delta′-NbN; SevenNet-l3i5 (machine-learned potential); volume: 11.0 Å³ per atom; vs measured: volume 10.55 Å³/atom (diffraction)